First-principles data

Task: estimate the DFT-PBEsol result for Li<sub>3</sub>LaBi<sub>2</sub> (space group P-3m1, #164) (under biaxial strain of -2% in the (0001) plane).
Answer: elastic strain energy 6.021 meV/atom and average in-plane stress (tensile positive) -1.927 GPa

Q: What does DFT-PBE give for GeSiN<sub>2</sub>O (space group P1, #1) (ordered P1 structure with 62% unlike-atom pairs)?
A: The mean atomic volume is 13.2 Å3/atom.

Task: estimate the PBE+D3(BJ) result for 2H-SnS2 (space group P-3m1) (at 4.5 GPa).
Answer: theoretical lowest direct band-gap energy E<sub>dir</sub> 1.556 eV
Measurements on SnS2 (CdI2 type, P-3m1) at ambient pressure find a smallest direct gap of 2.88 eV (single crystal, forbidden direct transitions, optical absorption).

Task: estimate the DFT-PBEsol result for Ca<sub>3</sub>PF<sub>3</sub> (space group Pm-3m, #221).
Answer: m<sub>e</sub>* 0.63 m₀

Task: estimate the MACE-MPA-0+D3(BJ) (machine-learned potential) result for HfZrS<sub>4</sub> (space group P-3m1, #164) (-1.5% [1-100] uniaxial strain).
Answer: mean atomic volume 21.7 Å3/atom

Q: What does HSE06@PBE give for an isolated sheet of Sn<sub>2</sub>PtS<sub>4</sub>Se<sub>2</sub> (in-plane ε<sub>xx</sub> = ε<sub>yy</sub> = -0.8%)?
A: The theoretical lowest direct band-gap energy E<sub>dir</sub> is 2.360 eV.

Q: What does PBE+U give for Pb<sub>2</sub>MnTeO<sub>6</sub> (space group I4/mmm, #139)?
A: The mean atomic volume is 13.7 Å3/atom.

Q: What does DFT-PBE give for Ba<sub>3</sub>Ti<sub>3</sub>O<sub>8</sub> (space group C2/m, #12) (-2% [100] uniaxial strain)?
A: The lattice constant a is 9.888 Å, the unit-cell edge length b is 5.706 Å, the c-axis lattice parameter is 7.061 Å, the volumetric mass density is 5.700 g/cm^3, the average nearest-neighbour interatomic distance is 2.145 Å and the shortest bond length from O to its first coordination sphere is 1.885 Å.

Q: What does DFT-r2SCAN give for PbZnSTe (space group P4/mmm, #123) (at 1 gigapascals)?
A: The near-Fermi-level density of states (DOS, window half-width ≈ 0.2 eV) is 0.280 states/eV per atom and the mean Fermi velocity ⟨v<sub>F</sub>⟩ is 5.830 10⁵ m/s.

Q: What does DFT-PBEsol give for GeSi<sub>3</sub>O<sub>8</sub> (space group P312, #149)?
A: The mean atomic volume is 16.3 Å3/atom.

Task: estimate the DFT-PBEsol result for Sc<sub>4</sub>CN<sub>3</sub> (space group Pm-3m, #221).
Answer: volumetric mass density 4.225 g/cm^3, average nearest-neighbour interatomic distance 2.257 Å, lattice constant a 4.513 Å and mean Sc-site bond distance (CN = 6) 2.257 Å

Q: What does HSE06@PBE give for an isolated sheet of Ge<sub>2</sub>PBr (+2.4% uniaxial strain along the shortest lattice vector)?
A: The conduction band minimum below the vacuum level is 4.35 eV.

Q: What does DFT-PBE give for PdRuFe<sub>4</sub> (space group Cmme, #67) (under biaxial strain of -1.2% in the (001) plane)?
A: The lattice constant a is 2.876 Å, the unit-cell edge length b is 4.242 Å, the c-axis lattice parameter is 25.16 Å, the volumetric mass density is 9.324 g/cm^3, the average nearest-neighbour interatomic distance is 2.476 Å and the shortest bond length from Pd to its first coordination sphere is 2.563 Å.

Task: estimate the revTPSS result for antiperovskite Ca<sub>3</sub>PbO.
Answer: E<sub>f</sub> -1.60 eV/atom

Task: estimate the CHGNet 0.3.0 (machine-learned potential) result for InGa<sub>2</sub>As<sub>3</sub> (space group I-4m2, #119).
Answer: mean atomic volume 25.8 Å3/atom

Task: estimate the PET-MAD-S 1.6 (machine-learned potential) result for Ag<sub>3</sub>SnP<sub>7</sub> (space group P2<sub>1</sub>/m, #11) (under biaxial strain of +2% in the (001) plane).
Answer: elastic strain energy 7.008 meV/atom and average in-plane stress (tensile positive) 2.677 GPa

Q: What does DFT-PBEsol give for NiCuIn (space group P3m1, #156)?
A: The lattice constant a is 4.269 Å, the c-axis lattice parameter is 10.60 Å, the volumetric mass density is 9.416 g/cm^3 and the average nearest-neighbour interatomic distance is 2.555 Å.

Q: What does SCAN give for Sc<sub>2</sub>InAlN<sub>4</sub> (space group R-3m, #166)?
A: The orientationally averaged effective hole mass (harmonic average) is 0.665 m₀.

Task: estimate the rigid-ion Morse (force field) result for Ba<sub>2</sub>TiSnO<sub>6</sub> (space group P4/mmm, #123) (+1.5% [100] uniaxial strain).
Answer: elastic strain energy 1.595 meV/atom and uniaxial stress (tension positive) 2.498 GPa

Task: estimate the SevenNet-l3i5 (machine-learned potential) result for LiLu2Pt (space group Fm-3m) (+0.8% uniaxial strain along [001]).
Answer: elastic strain energy 0.206 meV/atom and uniaxial stress (tension positive) 0.406 GPa

Q: What does DFT-r2SCAN give for GaLuO<sub>3</sub> (space group Imm2, #44)?
A: The theoretical VBM–CBM gap is 4.09 eV.

Task: estimate the GW (G0W0@PBE) result for PbAs<sub>2</sub>S<sub>2</sub>Te<sub>2</sub> (space group R-3m, #166).
Answer: theoretical lowest direct band-gap energy E<sub>dir</sub> 0.568 eV

Q: What does DFT-PBE give for FeNiB<sub>2</sub> (space group P2<sub>1</sub>/c, #14) (remark: doubtful: it includes the strain energy of another functional's geometry)?
A: The energy relative to the ordered Pmn21 structure is -2.796 meV/atom.

Task: estimate the DFT-PBEsol result for palmierite-type Ba3Nb2O8 (space group R-3m) (+3.6% shear strain between [0001] and [1-100]).
Answer: average nearest-neighbour interatomic distance 2.025 Å, shortest bond length from O to its first coordination sphere 1.835 Å and distance from oxygen to the furthest atom in its first coordination sphere 1.852 Å

Q: What does revTPSS give for an isolated sheet of InGaS<sub>2</sub> (remark: doubtful)?
A: The conduction band minimum below the vacuum level is 4.30 eV.

Task: estimate the DFT-PBE result for TiFe (space group Pm-3m, #221) (remark: doubtful).
Answer: near-Fermi-level density of states (DOS, window half-width ≈ 0.2 eV) 0.295 states/eV per atom and mean Fermi velocity ⟨v<sub>F</sub>⟩ 4.101 10⁵ m/s

Q: What does DFT-PBEsol give for TlCl (space group Cmcm, #63) (under biaxial strain of +1% in the (100) plane)?
A: The lattice constant a is 4.148 Å, the unit-cell edge length b is 12.00 Å, the c-axis lattice parameter is 4.710 Å, the volumetric mass density is 6.793 g/cm^3, the average nearest-neighbour interatomic distance is 2.959 Å and the shortest bond length from Tl to its first coordination sphere is 2.959 Å.
When unstrained TlCl (cubic, Pm-3m) is measured, the density is 7 g/cm³ (293 K).

Q: What does DFT-r2SCAN give for LaPd<sub>5</sub> (space group P6/mmm, #191) (under biaxial strain of -3% in the (0001) plane)?
A: The lattice constant a is 5.188 Å, the c-axis lattice parameter is 4.584 Å, the volumetric mass density is 10.43 g/cm^3, the average nearest-neighbour interatomic distance is 2.709 Å, the shortest bond length from Pd to its first coordination sphere is 2.594 Å and the distance from palladium to the furthest atom in its first coordination sphere is 2.738 Å.
In the lab, unstrained LaPd5 (P6/mmm) shows a = 5.3, c = 4.431 Å (diffraction).

Task: estimate the DFT-PBEsol result for Zr3TiO8 (space group P-4m2) (at 10 GPa).
Answer: lattice constant a 3.488 Å, c-axis lattice parameter 10.08 Å, volumetric mass density 6.088 g/cm^3, average nearest-neighbour interatomic distance 2.020 Å, shortest bond length from Ti to its first coordination sphere 1.976 Å and distance from titanium to the furthest atom in its first coordination sphere 1.976 Å

Task: estimate the AM05+U result for beta-Zn<sub>2</sub>V<sub>2</sub>O<sub>7</sub> (space group C2/m, #12) (under biaxial strain of +3% in the (010) plane, other dimensions fixed).
Answer: theoretical VBM–CBM gap 2.34 eV

Task: estimate the PW91 result for Zn6SSe3Te2 (space group P3m1) (at 3 GPa).
Answer: theoretical lowest direct band-gap energy E<sub>dir</sub> 0.445 eV

Q: What does PET-OMAD-S (machine-learned potential) give for Cs<sub>4</sub>HgP<sub>2</sub> (space group R-3m, #166) (remark: without LO-TO splitting)?
A: The highest phonon wavenumber at q = 0 (without LO–TO splitting) is 322 cm-1.